Computed values

| compound | symmetry | system | functional | result | expt. |
|---|---|---|---|---|---|
| MgHgSi2As4 | I-4 | interstitial N | the study of a defect (r2SCAN, against HSE06's band edges) | defect formation energy E_f (E_F at midgap, most favorable chemical potentials) 3.34 eV; interstitial formation energy at mid-gap (elemental reference) 1.28 eV | - |
| Rb₂Ga₂B₂P₄O₁₆(OH)₂ | P-1, no. 2 | - | DFT-r2SCAN | self-trapped hole level depth 3.00 eV; self-trapping energy for holes 1.20 eV | - |
| Rh2O3(II)-type Ga₂O₃ | - | - | r2SCANh | mean atomic volume 9.3 A^3/atom | Ga2O3 (C2/m): volume = 10.44 Å³/atom (273 K, diffraction) |
| CaPd₂Al₃(21-30) | P6/mmm, no. 191 | - | DFT-r2SCAN | surface energy σ 1.31 J m-2 | - |